r²SCAN predicts that the (0001) TaV2C2 surface [R-3m] has a surface energy of 2.34 J/m2.
r²SCAN gives Fe35Ga2Al7Si26 [R-3] a bulk modulus of 256 GPa.
r²SCAN predicts that BaPb9W10O40 [I-4] has an electronic permittivity by r2SCAN of 4.41.
r²SCAN gives InZr2S3 [P-6m2] a density of 5.26 g/cm³, a cohesive energy of 5.23 eV/atom and a states at Fermi level of 0.628 per eV per atom.
r²SCAN predicts that Nb3Au [P4/nmm] has a volume of 17.9 Å³/atom. In experiments on Nb3Au (Pm-3n), the volume is 17.73 Å³/atom (diffraction).
r2SCAN+rVV10 gives Na2SnSe3 [Cmc21] a density of 3.65 g/cm³, an energy above competing phases of 57 meV/atom and a cohesive energy of 3.20 eV/atom. When Na2SnSe3 (orthorhombic) is measured, the density is 3.86 g/cm³ (single crystal, calculated from X-ray cell).
r²SCAN predicts that the (02-21) Sc3Fe5Co surface [P-3m1] has a surface energy of 2.13 J/m2.
HSE gives OsTeS [P213] a calculated band gap of 0.84 eV.
r²SCAN gives the (100) surface of Al5O3N3 [Pmm2] (remark: may be polar) a surface energy of 2.23 J/m2.
r2SCAN+U predicts that NiW2O6 [P42/mnm] has a volume of 10.8 Å³/atom.
r²SCAN predicts that W15Tc [Pm-3m] has a density of 18.75 g/cm³, a cohesive energy of 7.85 eV/atom and a states at Fermi level of 0.528 per eV per atom.
HSE predicts that ordered Sn0.125Ge0.875 [P-43m] has a volume of 24.4 Å³/atom.
r²SCAN gives LiGdAg15Al7B8O32 [P1] a density of 6.13 g/cm³, an energy above competing phases of 109 meV/atom and a cohesive energy of 5.25 eV/atom.
r²SCAN predicts that interstitial H in ordered Ta0.5Nb0.5C [Fd-3m] has a binding energy of one added H atom of -1.81 eV, a volume that one added H atom takes up of 3.9 Å³ and a change of the cell's net moment with one H atom added of 0.00 μB.
r2SCAN, with faces that a learned potential relaxed and DFT didn't predicts that AlSi6 [P-3m1] has a formation energy of a 5 nm particle, from slabs that a learned potential relaxed and DFT didn't of 0.301 eV per atom.
r²SCAN gives the (101) Zn2PCl surface [I-42d] (remark: from the mean of two faces 0.4 eV apart) a semilocal ionisation energy of 5.78 eV and a semilocal electron affinity of 3.38 eV.
GGA-PBEsol gives CsZr4N5 [R-3m] an energy of formation of -1.56 eV/atom.
r²SCAN predicts that Hf2Au2N [P-3m1] has an energy of formation of -0.96 eV/atom.
HSE predicts that CsSe3S3 [P-1] has a calculated band gap of 2.01 eV.
r2SCAN+rVV10 gives Li3VO4 (trilithium vanadate) [P-43m] an energy of formation of -2.55 eV/atom.
DFT-LDA gives Ti2AuC [P4/nmm] a bulk modulus of 205 GPa.
r²SCAN gives hafnon (hafnium(IV) silicate) a static permittivity of 11.6. When HfSiO4 (I41/amd) is measured, the static permittivity is 9.71 (powder, LCR meter at 1 MHz).
r²SCAN predicts that the (001) HfPd4PtPb2 surface [I4/mmm] has a surface energy of 0.20 J/m2.
r²SCAN predicts that MnNi [Imma] has a mean energy of a set of vacancies of 1.32 eV.